First-principles data

| Crystal | Space group | Functional | Remark | Result | experimental value |
|---|---|---|---|---|---|
| tetragonal zircon BiVO4 | I41/amd | DFT-r2SCAN | - | lattice thermal conductivity κa at room temperature from r2SCAN BTE calculations 1.59 W/mK; b-axis lattice thermal conductivity at room temperature from the Boltzmann transport equation with r2SCAN 1.59 W/mK; lattice thermal conductivity κL in the c direction at room temperature from the phonon BTE with the r2SCAN functional 2.51 W/mK; MFP below which phonons contribute 50% of κ_lat at room temperature (r²SCAN, BTE) 4.1 nm; lattice contribution to the thermal conductivity at room temperature (directional average, single isotope per element, r2SCAN + BTE) 1.89 W/mK; four-phonon contribution to the total scattering rate of heat-carrying phonons at room temperature (BTE, r2SCAN) 17.5 % | BiVO4 (C2/c): thermal conductivity = 1.74 W/(m K) (polycrystal, 96% dense, 295 K, laser flash diffusivity with DSC heat capacity) |
| copper tantalum oxide CuTaO3 | C2/m | DFT-r2SCAN | - | lattice thermal conductivity κa at room temperature from r2SCAN BTE calculations 3.52 W/mK; b-axis lattice thermal conductivity at room temperature from the Boltzmann transport equation with r2SCAN 2.51 W/mK; lattice thermal conductivity κL in the c direction at room temperature from the phonon BTE with the r2SCAN functional 3.37 W/mK; MFP below which phonons contribute 50% of κ_lat at room temperature (r²SCAN, BTE) 46.5 nm; lattice contribution to the thermal conductivity at room temperature (directional average, single isotope per element, r2SCAN + BTE) 3.14 W/mK; four-phonon contribution to the total scattering rate of heat-carrying phonons at room temperature (BTE, r2SCAN) 16.2 % | - |
| AlSiTe3 | P-31m | r2SCAN+rVV10 | - | lattice thermal conductivity κa at room temperature from r2SCAN BTE calculations 6.56 W/mK; b-axis lattice thermal conductivity at room temperature from the Boltzmann transport equation with r2SCAN 6.56 W/mK; lattice thermal conductivity κL in the c direction at room temperature from the phonon BTE with the r2SCAN functional 1.13 W/mK; MFP below which phonons contribute 50% of κ_lat at room temperature (r²SCAN, BTE) 53.7 nm; lattice contribution to the thermal conductivity at room temperature (directional average, single isotope per element, r2SCAN + BTE) 4.90 W/mK; four-phonon contribution to the total scattering rate of heat-carrying phonons at room temperature (BTE, r2SCAN) 7.0 % | - |
| YGaTeO6 | P-31c | DFT-r2SCAN | - | lattice thermal conductivity κa at room temperature from r2SCAN BTE calculations 11.62 W/mK; b-axis lattice thermal conductivity at room temperature from the Boltzmann transport equation with r2SCAN 11.62 W/mK; lattice thermal conductivity κL in the c direction at room temperature from the phonon BTE with the r2SCAN functional 9.16 W/mK; MFP below which phonons contribute 50% of κ_lat at room temperature (r²SCAN, BTE) 54.6 nm; lattice contribution to the thermal conductivity at room temperature (directional average, single isotope per element, r2SCAN + BTE) 10.89 W/mK; four-phonon contribution to the total scattering rate of heat-carrying phonons at room temperature (BTE, r2SCAN) 2.6 % | - |
| MgAl2O4 spinel | Fd-3m | DFT-r2SCAN | - | lattice thermal conductivity κa at room temperature from r2SCAN BTE calculations 35.72 W/mK; b-axis lattice thermal conductivity at room temperature from the Boltzmann transport equation with r2SCAN 35.72 W/mK; lattice thermal conductivity κL in the c direction at room temperature from the phonon BTE with the r2SCAN functional 35.72 W/mK; MFP below which phonons contribute 50% of κ_lat at room temperature (r²SCAN, BTE) 87.5 nm; lattice contribution to the thermal conductivity at room temperature (directional average, single isotope per element, r2SCAN + BTE) 36.29 W/mK; four-phonon contribution to the total scattering rate of heat-carrying phonons at room temperature (BTE, r2SCAN) 2.6 % | thermal conductivity = 14.6 W/(m K) (spinel, 298 K), thermal conductivity = 0.15 W/(cm K) (spinel, single crystal, 298 K) |
| calcium bismuth oxide CaBi2O4 | C2/m | r2SCAN+rVV10 | - | lattice thermal conductivity κa at room temperature from r2SCAN BTE calculations 2.82 W/mK; b-axis lattice thermal conductivity at room temperature from the Boltzmann transport equation with r2SCAN 6.38 W/mK; lattice thermal conductivity κL in the c direction at room temperature from the phonon BTE with the r2SCAN functional 3.28 W/mK; MFP below which phonons contribute 50% of κ_lat at room temperature (r²SCAN, BTE) 14.7 nm; lattice contribution to the thermal conductivity at room temperature (directional average, single isotope per element, r2SCAN + BTE) 4.14 W/mK; four-phonon contribution to the total scattering rate of heat-carrying phonons at room temperature (BTE, r2SCAN) 10.5 % | - |
| lithium tantalum oxide Li7TaO6 | R3 | DFT-r2SCAN | - | lattice thermal conductivity κa at room temperature from r2SCAN BTE calculations 3.40 W/mK; b-axis lattice thermal conductivity at room temperature from the Boltzmann transport equation with r2SCAN 3.40 W/mK; lattice thermal conductivity κL in the c direction at room temperature from the phonon BTE with the r2SCAN functional 4.68 W/mK; MFP below which phonons contribute 50% of κ_lat at room temperature (r²SCAN, BTE) 27.5 nm; lattice contribution to the thermal conductivity at room temperature (directional average, single isotope per element, r2SCAN + BTE) 3.84 W/mK; four-phonon contribution to the total scattering rate of heat-carrying phonons at room temperature (BTE, r2SCAN) 6.3 % | - |
| magnesium manganese telluride MgMnTe2 | P-4m2 | DFT-r2SCAN | without scattering by spins | lattice thermal conductivity κa at room temperature from r2SCAN BTE calculations 12.20 W/mK; b-axis lattice thermal conductivity at room temperature from the Boltzmann transport equation with r2SCAN 12.20 W/mK; lattice thermal conductivity κL in the c direction at room temperature from the phonon BTE with the r2SCAN functional 13.13 W/mK; lattice contribution to the thermal conductivity at room temperature (directional average, single isotope per element, r2SCAN + BTE) 12.91 W/mK; lattice thermal conductivity along the most conductive direction at room temperature (BTE, r2SCAN) 13.13 W/mK | - |
| Sr3ZnON2 | P4/mmm | DFT-r2SCAN | - | lattice thermal conductivity κa at room temperature from r2SCAN BTE calculations 5.60 W/mK; b-axis lattice thermal conductivity at room temperature from the Boltzmann transport equation with r2SCAN 5.60 W/mK; lattice thermal conductivity κL in the c direction at room temperature from the phonon BTE with the r2SCAN functional 5.43 W/mK; MFP below which phonons contribute 50% of κ_lat at room temperature (r²SCAN, BTE) 24.1 nm; lattice contribution to the thermal conductivity at room temperature (directional average, single isotope per element, r2SCAN + BTE) 5.62 W/mK; four-phonon contribution to the total scattering rate of heat-carrying phonons at room temperature (BTE, r2SCAN) 11.2 % | - |
| wolframite-type scandium niobate | - | DFT-r2SCAN | - | lattice thermal conductivity κa at room temperature from r2SCAN BTE calculations 8.79 W/mK; b-axis lattice thermal conductivity at room temperature from the Boltzmann transport equation with r2SCAN 5.70 W/mK; lattice thermal conductivity κL in the c direction at room temperature from the phonon BTE with the r2SCAN functional 10.47 W/mK; MFP below which phonons contribute 50% of κ_lat at room temperature (r²SCAN, BTE) 22.7 nm; lattice contribution to the thermal conductivity at room temperature (directional average, single isotope per element, r2SCAN + BTE) 8.33 W/mK; four-phonon contribution to the total scattering rate of heat-carrying phonons at room temperature (BTE, r2SCAN) 3.9 % | - |
| Na2ZnGeO4 | Pc | DFT-r2SCAN | - | lattice thermal conductivity κa at room temperature from r2SCAN BTE calculations 6.72 W/mK; b-axis lattice thermal conductivity at room temperature from the Boltzmann transport equation with r2SCAN 5.07 W/mK; lattice thermal conductivity κL in the c direction at room temperature from the phonon BTE with the r2SCAN functional 7.34 W/mK; MFP below which phonons contribute 50% of κ_lat at room temperature (r²SCAN, BTE) 57.4 nm; lattice contribution to the thermal conductivity at room temperature (directional average, single isotope per element, r2SCAN + BTE) 6.53 W/mK; four-phonon contribution to the total scattering rate of heat-carrying phonons at room temperature (BTE, r2SCAN) 9.0 % | - |
| barium gallium nitride Ba3GaN3 | P63/m | DFT-r2SCAN | - | lattice thermal conductivity κa at room temperature from r2SCAN BTE calculations 1.86 W/mK; b-axis lattice thermal conductivity at room temperature from the Boltzmann transport equation with r2SCAN 1.86 W/mK; lattice thermal conductivity κL in the c direction at room temperature from the phonon BTE with the r2SCAN functional 3.33 W/mK; MFP below which phonons contribute 50% of κ_lat at room temperature (r²SCAN, BTE) 23.1 nm; lattice contribution to the thermal conductivity at room temperature (directional average, single isotope per element, r2SCAN + BTE) 2.36 W/mK; four-phonon contribution to the total scattering rate of heat-carrying phonons at room temperature (BTE, r2SCAN) 9.8 % | - |
| BiMoO4 | Cmcm | DFT-r2SCAN | without scattering by electrons; metallic, and in good metals electrons carry most of the heat; the lattice part leaves out scattering by electrons, so may be too high | lattice thermal conductivity κa at room temperature from r2SCAN BTE calculations 6.98 W/mK; b-axis lattice thermal conductivity at room temperature from the Boltzmann transport equation with r2SCAN 2.15 W/mK; lattice thermal conductivity κL in the c direction at room temperature from the phonon BTE with the r2SCAN functional 3.20 W/mK; lattice contribution to the thermal conductivity at room temperature (directional average, single isotope per element, r2SCAN + BTE) 4.13 W/mK; lattice thermal conductivity along the most conductive direction at room temperature (BTE, r2SCAN) 6.98 W/mK | - |
| magnesium aluminum selenide Mg2Al2Se5 | P-3m1 | r2SCAN+rVV10 | - | lattice thermal conductivity κa at room temperature from r2SCAN BTE calculations 8.36 W/mK; b-axis lattice thermal conductivity at room temperature from the Boltzmann transport equation with r2SCAN 8.36 W/mK; lattice thermal conductivity κL in the c direction at room temperature from the phonon BTE with the r2SCAN functional 1.07 W/mK; MFP below which phonons contribute 50% of κ_lat at room temperature (r²SCAN, BTE) 28.7 nm; lattice contribution to the thermal conductivity at room temperature (directional average, single isotope per element, r2SCAN + BTE) 6.17 W/mK; four-phonon contribution to the total scattering rate of heat-carrying phonons at room temperature (BTE, r2SCAN) 7.6 % | - |
| barium magnesium antimonide BaMg5Sb4 | P-3m1 | r2SCAN+rVV10 | - | lattice thermal conductivity κa at room temperature from r2SCAN BTE calculations 1.23 W/mK; b-axis lattice thermal conductivity at room temperature from the Boltzmann transport equation with r2SCAN 1.23 W/mK; lattice thermal conductivity κL in the c direction at room temperature from the phonon BTE with the r2SCAN functional 1.38 W/mK; MFP below which phonons contribute 50% of κ_lat at room temperature (r²SCAN, BTE) 7.4 nm; lattice contribution to the thermal conductivity at room temperature (directional average, single isotope per element, r2SCAN + BTE) 1.29 W/mK; four-phonon contribution to the total scattering rate of heat-carrying phonons at room temperature (BTE, r2SCAN) 16.2 % | - |
| Sr3GeO | Pnma | DFT-r2SCAN | - | lattice thermal conductivity κa at room temperature from r2SCAN BTE calculations 1.93 W/mK; b-axis lattice thermal conductivity at room temperature from the Boltzmann transport equation with r2SCAN 2.01 W/mK; lattice thermal conductivity κL in the c direction at room temperature from the phonon BTE with the r2SCAN functional 2.08 W/mK; MFP below which phonons contribute 50% of κ_lat at room temperature (r²SCAN, BTE) 9.2 nm; lattice contribution to the thermal conductivity at room temperature (directional average, single isotope per element, r2SCAN + BTE) 2.02 W/mK; four-phonon contribution to the total scattering rate of heat-carrying phonons at room temperature (BTE, r2SCAN) 12.3 % | - |
| K2Al2Sb2O7 | P-3m1 | DFT-r2SCAN | - | lattice thermal conductivity κa at room temperature from r2SCAN BTE calculations 2.50 W/mK; b-axis lattice thermal conductivity at room temperature from the Boltzmann transport equation with r2SCAN 2.50 W/mK; lattice thermal conductivity κL in the c direction at room temperature from the phonon BTE with the r2SCAN functional 1.10 W/mK; MFP below which phonons contribute 50% of κ_lat at room temperature (r²SCAN, BTE) 5.7 nm; lattice contribution to the thermal conductivity at room temperature (directional average, single isotope per element, r2SCAN + BTE) 2.03 W/mK; four-phonon contribution to the total scattering rate of heat-carrying phonons at room temperature (BTE, r2SCAN) 29.8 % | - |
| BaSrCoN2 | C2/m | DFT-r2SCAN | without scattering by spins | lattice thermal conductivity κa at room temperature from r2SCAN BTE calculations 2.19 W/mK; b-axis lattice thermal conductivity at room temperature from the Boltzmann transport equation with r2SCAN 2.23 W/mK; lattice thermal conductivity κL in the c direction at room temperature from the phonon BTE with the r2SCAN functional 1.97 W/mK; lattice contribution to the thermal conductivity at room temperature (directional average, single isotope per element, r2SCAN + BTE) 2.28 W/mK; lattice thermal conductivity along the most conductive direction at room temperature (BTE, r2SCAN) 2.70 W/mK | - |
| P2S3 (diphosphorus trisulfide) | P21/c | r2SCAN+rVV10 | - | lattice thermal conductivity κa at room temperature from r2SCAN BTE calculations 4.19 W/mK; b-axis lattice thermal conductivity at room temperature from the Boltzmann transport equation with r2SCAN 1.02 W/mK; lattice thermal conductivity κL in the c direction at room temperature from the phonon BTE with the r2SCAN functional 9.67 W/mK; MFP below which phonons contribute 50% of κ_lat at room temperature (r²SCAN, BTE) 16.7 nm; lattice contribution to the thermal conductivity at room temperature (directional average, single isotope per element, r2SCAN + BTE) 5.15 W/mK; four-phonon contribution to the total scattering rate of heat-carrying phonons at room temperature (BTE, r2SCAN) 8.2 % | - |
| potassium mercury tin telluride K2HgSnTe4 | I-42m | DFT-r2SCAN | - | lattice thermal conductivity κa at room temperature from r2SCAN BTE calculations 0.41 W/mK; b-axis lattice thermal conductivity at room temperature from the Boltzmann transport equation with r2SCAN 0.41 W/mK; lattice thermal conductivity κL in the c direction at room temperature from the phonon BTE with the r2SCAN functional 1.03 W/mK; MFP below which phonons contribute 50% of κ_lat at room temperature (r²SCAN, BTE) 12.0 nm; lattice contribution to the thermal conductivity at room temperature (directional average, single isotope per element, r2SCAN + BTE) 0.62 W/mK; four-phonon contribution to the total scattering rate of heat-carrying phonons at room temperature (BTE, r2SCAN) 13.0 % | - |
| Ag2ZnGeTeS3 | Cm | DFT-r2SCAN | - | lattice thermal conductivity κa at room temperature from r2SCAN BTE calculations 1.04 W/mK; b-axis lattice thermal conductivity at room temperature from the Boltzmann transport equation with r2SCAN 1.35 W/mK; lattice thermal conductivity κL in the c direction at room temperature from the phonon BTE with the r2SCAN functional 0.81 W/mK; MFP below which phonons contribute 50% of κ_lat at room temperature (r²SCAN, BTE) 9.0 nm; lattice contribution to the thermal conductivity at room temperature (directional average, single isotope per element, r2SCAN + BTE) 1.03 W/mK; four-phonon contribution to the total scattering rate of heat-carrying phonons at room temperature (BTE, r2SCAN) 26.6 % | - |
| Ca2BiO2(AsO4) | Cmc21 | DFT-r2SCAN | - | lattice thermal conductivity κa at room temperature from r2SCAN BTE calculations 1.76 W/mK; b-axis lattice thermal conductivity at room temperature from the Boltzmann transport equation with r2SCAN 1.08 W/mK; lattice thermal conductivity κL in the c direction at room temperature from the phonon BTE with the r2SCAN functional 2.62 W/mK; MFP below which phonons contribute 50% of κ_lat at room temperature (r²SCAN, BTE) 18.1 nm; lattice contribution to the thermal conductivity at room temperature (directional average, single isotope per element, r2SCAN + BTE) 1.82 W/mK; four-phonon contribution to the total scattering rate of heat-carrying phonons at room temperature (BTE, r2SCAN) 12.3 % | - |
| La6UO12 | R-3 | DFT-r2SCAN | - | lattice thermal conductivity κa at room temperature from r2SCAN BTE calculations 4.14 W/mK; b-axis lattice thermal conductivity at room temperature from the Boltzmann transport equation with r2SCAN 4.14 W/mK; lattice thermal conductivity κL in the c direction at room temperature from the phonon BTE with the r2SCAN functional 5.01 W/mK; MFP below which phonons contribute 50% of κ_lat at room temperature (r²SCAN, BTE) 44.7 nm; lattice contribution to the thermal conductivity at room temperature (directional average, single isotope per element, r2SCAN + BTE) 4.43 W/mK; four-phonon contribution to the total scattering rate of heat-carrying phonons at room temperature (BTE, r2SCAN) 5.2 % | - |
| MgZn4Se5 | P3m1 | DFT-r2SCAN | - | lattice thermal conductivity κa at room temperature from r2SCAN BTE calculations 13.64 W/mK; b-axis lattice thermal conductivity at room temperature from the Boltzmann transport equation with r2SCAN 13.64 W/mK; lattice thermal conductivity κL in the c direction at room temperature from the phonon BTE with the r2SCAN functional 8.85 W/mK; MFP below which phonons contribute 50% of κ_lat at room temperature (r²SCAN, BTE) 83.9 nm; lattice contribution to the thermal conductivity at room temperature (directional average, single isotope per element, r2SCAN + BTE) 12.77 W/mK; four-phonon contribution to the total scattering rate of heat-carrying phonons at room temperature (BTE, r2SCAN) 14.6 % | - |
| barium chromium nitride Ba5CrN5 | C2/m | r2SCAN+rVV10 | - | lattice thermal conductivity κa at room temperature from r2SCAN BTE calculations 3.60 W/mK; b-axis lattice thermal conductivity at room temperature from the Boltzmann transport equation with r2SCAN 3.34 W/mK; lattice thermal conductivity κL in the c direction at room temperature from the phonon BTE with the r2SCAN functional 1.45 W/mK; MFP below which phonons contribute 50% of κ_lat at room temperature (r²SCAN, BTE) 68.8 nm; lattice contribution to the thermal conductivity at room temperature (directional average, single isotope per element, r2SCAN + BTE) 2.75 W/mK; four-phonon contribution to the total scattering rate of heat-carrying phonons at room temperature (BTE, r2SCAN) 4.2 % | - |
| rubidium scandium oxide RbScO2 | P63/mmc | DFT-r2SCAN | - | lattice thermal conductivity κa at room temperature from r2SCAN BTE calculations 10.00 W/mK; b-axis lattice thermal conductivity at room temperature from the Boltzmann transport equation with r2SCAN 10.00 W/mK; lattice thermal conductivity κL in the c direction at room temperature from the phonon BTE with the r2SCAN functional 7.15 W/mK; MFP below which phonons contribute 50% of κ_lat at room temperature (r²SCAN, BTE) 17.3 nm; lattice contribution to the thermal conductivity at room temperature (directional average, single isotope per element, r2SCAN + BTE) 9.13 W/mK; four-phonon contribution to the total scattering rate of heat-carrying phonons at room temperature (BTE, r2SCAN) 8.0 % | - |
| Mg3ZnTe4 | P-43m | r2SCAN+rVV10 | - | lattice thermal conductivity κa at room temperature from r2SCAN BTE calculations 11.02 W/mK; b-axis lattice thermal conductivity at room temperature from the Boltzmann transport equation with r2SCAN 11.02 W/mK; lattice thermal conductivity κL in the c direction at room temperature from the phonon BTE with the r2SCAN functional 11.02 W/mK; MFP below which phonons contribute 50% of κ_lat at room temperature (r²SCAN, BTE) 189.9 nm; lattice contribution to the thermal conductivity at room temperature (directional average, single isotope per element, r2SCAN + BTE) 11.45 W/mK; four-phonon contribution to the total scattering rate of heat-carrying phonons at room temperature (BTE, r2SCAN) 19.0 % | - |
| gallium aluminum antimonide GaAlSb2 | R3m | r2SCAN+rVV10 | - | lattice thermal conductivity κa at room temperature from r2SCAN BTE calculations 41.33 W/mK; b-axis lattice thermal conductivity at room temperature from the Boltzmann transport equation with r2SCAN 41.33 W/mK; lattice thermal conductivity κL in the c direction at room temperature from the phonon BTE with the r2SCAN functional 38.05 W/mK; MFP below which phonons contribute 50% of κ_lat at room temperature (r²SCAN, BTE) 825.6 nm; lattice contribution to the thermal conductivity at room temperature (directional average, single isotope per element, r2SCAN + BTE) 41.11 W/mK; four-phonon contribution to the total scattering rate of heat-carrying phonons at room temperature (BTE, r2SCAN) 18.9 % | - |
| Ba3TaSb3O | Pnma | r2SCAN+rVV10 | - | lattice thermal conductivity κa at room temperature from r2SCAN BTE calculations 2.38 W/mK; b-axis lattice thermal conductivity at room temperature from the Boltzmann transport equation with r2SCAN 1.80 W/mK; lattice thermal conductivity κL in the c direction at room temperature from the phonon BTE with the r2SCAN functional 0.94 W/mK; MFP below which phonons contribute 50% of κ_lat at room temperature (r²SCAN, BTE) 20.0 nm; lattice contribution to the thermal conductivity at room temperature (directional average, single isotope per element, r2SCAN + BTE) 1.73 W/mK; four-phonon contribution to the total scattering rate of heat-carrying phonons at room temperature (BTE, r2SCAN) 6.0 % | - |
| silver aluminum tin selenide AgAlSnSe4 | I-4 | r2SCAN+rVV10 | - | lattice thermal conductivity κa at room temperature from r2SCAN BTE calculations 1.97 W/mK; b-axis lattice thermal conductivity at room temperature from the Boltzmann transport equation with r2SCAN 1.97 W/mK; lattice thermal conductivity κL in the c direction at room temperature from the phonon BTE with the r2SCAN functional 2.10 W/mK; MFP below which phonons contribute 50% of κ_lat at room temperature (r²SCAN, BTE) 62.1 nm; lattice contribution to the thermal conductivity at room temperature (directional average, single isotope per element, r2SCAN + BTE) 2.03 W/mK; four-phonon contribution to the total scattering rate of heat-carrying phonons at room temperature (BTE, r2SCAN) 18.5 % | - |
| MnMoN2 | Pbcm | DFT-r2SCAN | without scattering by spins | lattice thermal conductivity κa at room temperature from r2SCAN BTE calculations 25.25 W/mK; b-axis lattice thermal conductivity at room temperature from the Boltzmann transport equation with r2SCAN 24.72 W/mK; lattice thermal conductivity κL in the c direction at room temperature from the phonon BTE with the r2SCAN functional 10.53 W/mK; lattice contribution to the thermal conductivity at room temperature (directional average, single isotope per element, r2SCAN + BTE) 21.68 W/mK; lattice thermal conductivity along the most conductive direction at room temperature (BTE, r2SCAN) 25.25 W/mK | - |
| indium aluminum nitride InAlN2 | P3m1 | DFT-r2SCAN | - | lattice thermal conductivity κa at room temperature from r2SCAN BTE calculations 98.93 W/mK; b-axis lattice thermal conductivity at room temperature from the Boltzmann transport equation with r2SCAN 98.93 W/mK; lattice thermal conductivity κL in the c direction at room temperature from the phonon BTE with the r2SCAN functional 67.95 W/mK; MFP below which phonons contribute 50% of κ_lat at room temperature (r²SCAN, BTE) 234.1 nm; lattice contribution to the thermal conductivity at room temperature (directional average, single isotope per element, r2SCAN + BTE) 89.46 W/mK; four-phonon contribution to the total scattering rate of heat-carrying phonons at room temperature (BTE, r2SCAN) 5.0 % | - |